Computed values

| crystal | space group | case | method | result | lab value |
|---|---|---|---|---|---|
| Pb2SnZnTe4 | Pm | - | TASK | computed Eg (direct) 1.956 eV | - |
| chalcopyrite CuGaS2 | - | - | HSEsol | computed Eg (direct) 2.243 eV | band gap = 2.43 eV (chalcopyrite) |
| PbSnSSe | R3m | - | DFT-r2SCAN | computed Eg (direct) 0.298 eV | - |
| InGaAlP3 | Cmc21 | - | PBE0 | computed Eg (direct) 2.769 eV | - |
| ZnSc2SnN4 | I-4 | - | DFT-HSE06 | computed Eg (direct) 3.797 eV | - |
| Ba3NF3 | P21/m | - | DFT (LDA) | computed Eg (direct) 1.594 eV | - |
| AuTlBr4 | C2/m | ε_biax = -1.5% in the (010) plane | DFT-HSE06 | computed Eg (direct) 1.581 eV | - |
| GeSi2 | P-3m1 | ε_biax = -3% in the (0001) plane | HSE12 | computed Eg (direct) 2.491 eV | - |
| ordered Mg0.75Hg0.25S0.75Se0.25 | Cm | - | vdW-DF3-opt1 | computed Eg (direct) 1.493 eV | - |
| CaAgSeBr | R-3m | - | HSE06+D3 | computed Eg (direct) 2.643 eV | - |
| NaAgLiSb | P63mc | ε_biax = +1% in the (0001) plane | PBEsol0 | computed Eg (direct) 1.061 eV; strain-induced change in total energy 0.993 meV per atom; mean in-plane normal stress in the tension-positive convention 0.926 GPa | - |
| K2GeMoN4 | I-4 | - | DD-r2SCANH | computed Eg (direct) 4.275 eV | - |
| ordered In0.5Al0.5P0.25As0.75 | P-4m2 | - | HSE12 | computed Eg (direct) 1.961 eV | - |
| Li4BaP2 | R-3m | - | DFT-HSE06 | computed Eg (direct) 2.002 eV | - |
| CdPbF6 | R-3 | ε_biax = +1.5% in the (0001) plane | DD-RSH-CAM | computed Eg (direct) 7.572 eV | - |
| CdS | P42/mnm | - | evGW@r2SCAN | computed Eg (direct) 2.651 eV | CdS (P63mc): band gap = 2.5 eV |
| BeCd3Te4 | Amm2 | - | LC-ωPBE | computed Eg (direct) 6.569 eV | - |
| NaRhS2 | P-3m1 | - | DFT-HSE06 | computed Eg (direct) 2.295 eV | - |
| zinc blende BeS | - | +3% biaxial (001) strain at constant perpendicular cell length | DD-r2SCANH | computed Eg (direct) 7.098 eV | - |
| K4PdP2S8 | P-1 | - | evGW0@PBEsol | computed Eg (direct) 3.683 eV | - |
| BaYSe2F | P4/mmm | ε_biax = -2% in the (001) plane | DFT (LDA) | computed Eg (direct) 1.677 eV | - |
| Sn2PtS4Se2 | P3m1 | - | HSEsol | computed Eg (direct) 1.864 eV | - |
| ZnTe | F-43m | +2.25% biaxial (111) strain at constant perpendicular cell length | mTASK | computed Eg (direct) 2.343 eV | unstrained ZnTe (F-43m): band gap = 2.3 eV (bulk) |
| PdSeO3 | P21/m | ε_biax = -1.6% in the (001) plane | DFT-HSE06 | computed Eg (direct) 3.091 eV | - |